Calculated properties

crystal & symmetry & case & theory & remark & highest optical phonon frequency at Γ [cm-1] & experiment \\
\hline
titanium tungsten oxide Ti$_7$W$_6$O$_{30}$ & P3, no. 143 & - & MACE-MPA-0 (machine-learned potential) & without LO-TO splitting & 936 & - \\
Co5Ni3 & Cmmm & - & MEAM (force field) & without LO-TO splitting & 299 & - \\
NbVRh6 & P-6m2 & - & DFT-r2SCAN & without LO-TO splitting & 252 & - \\
Cr-Au compound Cr$_3$Au & Pm-3n, no. 223 & - & BEEF-vdW & without LO-TO splitting & 242 & - \\
titanium molybdenum germanide TiMo$_4$Ge$_3$ & I4/mmm, no. 139 & - & PET-OMat-S (machine-learned potential) & without LO-TO splitting & 253 & - \\
Ta-V compound Ta$_5$V$_2$ & R-3m, no. 166 & - & PET-OMat-S (machine-learned potential) & without LO-TO splitting & 197 & - \\
indium gallium antimonide In$_6$GaSb$_7$ & R3, no. 146 & - & DFT-r2SCAN & without LO-TO splitting & 198 & - \\
Co-Ag-Cu compound Co$_3$AgCu$_3$ & Imm2, no. 44 & - & PET-OMat-S (machine-learned potential) & without LO-TO splitting & 266 & - \\
lithium tantalum oxide LiTaO$_2$ & P6$_3$/mmc, no. 194 & - & DFT-PBEsol & without LO-TO splitting & 682 & - \\
calcium magnesium copper phosphide CaMgCu$_2$P$_2$ & P-3m1, no. 164 & - & MACE-MPA-0 (machine-learned potential) & without LO-TO splitting & 296 & - \\
cadmium zinc selenide CdZnSe$_2$ & P3m1, no. 156 & (0001) plane strained biaxially by -1.2% & Stillinger-Weber (force field) & without LO-TO splitting & 322 & - \\
Y-Ti-Co compound YTi$_2$Co$_2$ & I4/mmm, no. 139 & - & MACE-MPA-0 (machine-learned potential) & without LO-TO splitting & 262 & - \\
CO$_2$ & Pnma, no. 62 & 3 GPa & rVV10 & without LO-TO splitting & 2335 & CO2 (alpha-CO2 (cubic), Pa-3): highest zone-centre phonon 2344 cm⁻¹ (film, 65 K, infrared transmission spectroscopy) \\
Cu$_2$MnSiSe$_4$ & I-42m, no. 121 & - & MACE-MPA-0 (machine-learned potential) & without LO-TO splitting & 363 & - \\
strontium titanium osmium oxide Sr$_2$TiOsO$_6$ & Fm-3m, no. 225 & - & DFT-HSE06 & without LO-TO splitting & 831 & - \\
Sr2MgAsPO8 & R3m & - & MACE-MPA-0 (machine-learned potential) & without LO-TO splitting & 1050 & - \\
CaBiPO$_6$ & P312, no. 149 & - & DFT-PBEsol & without LO-TO splitting & 698 & - \\
Mg$_2$SiSe$_4$ & Fd-3m, no. 227 & - & optPBE-vdW & without LO-TO splitting & 368 & - \\
CBrN & P4/nmm, no. 129 & - & DFT (LDA) & without LO-TO splitting & 2206 & CBrN (Pmmn): highest zone-centre phonon 2190 cm⁻¹ (polycrystal, 78 K, Raman) \\
strontium calcium rhodium oxide SrCaRh$_2$O$_6$ & C2/m, no. 12 & - & SevenNet-0 (machine-learned potential) & without LO-TO splitting & 569 & - \\
C20H8N2S4 & P21 & at 4.5 GPa & r2SCAN+D3(BJ) & without LO-TO splitting & 3301 & - \\
SnHg$_3$Se$_2$Te$_2$ & Cmm2, no. 35 & - & WC & doubtful: it relaxed to a cell whose proportions differ from the given one's by over 8%; without LO-TO splitting & 177 & - \\
yttrium phosphide Y$_3$P$_2$ & R-3m, no. 166 & - & DFT-PBEsol & without LO-TO splitting & 310 & - \\
barium calcium hafnium oxide BaCaHf$_2$O$_6$ & Pmm2, no. 25 & - & SevenNet-l3i5 (machine-learned potential) & without LO-TO splitting & 746 & - \\
La-Pd-Bi compound LaPd$_6$Bi & P4/mmm, no. 123 & - & MACE-MPA-0 (machine-learned potential) & without LO-TO splitting & 141 & - \\
V-Cu-Ga compound V$_2$CuGa & Ama2, no. 40 & - & MACE-MPA-0 (machine-learned potential) & without LO-TO splitting & 272 & - \\
CsRb2ReO4 & I-42m & - & MACE-MPA-0 (machine-learned potential) & without LO-TO splitting & 790 & - \\
Zr-Ru-In compound Zr$_5$Ru$_4$In & P4/mmm, no. 123 & - & DFT-PBEsol & without LO-TO splitting & 268 & - \\
Ga13C2 & R-3m & - & PET-OMat-S (machine-learned potential) & without LO-TO splitting & 679 & - \\
Mo6PtNi2 & P-3m1 & - & EAM (force field) & without LO-TO splitting & 220 & - \\
Cd-Sn-Bi compound CdSnBi$_2$ & Pmmn, no. 59 & - & MACE-MPA-0 (machine-learned potential) & without LO-TO splitting & 94 & - \\
C8H6Se2 & P21/c & at 6 GPa & rVV10 & without LO-TO splitting & 3207 & - \\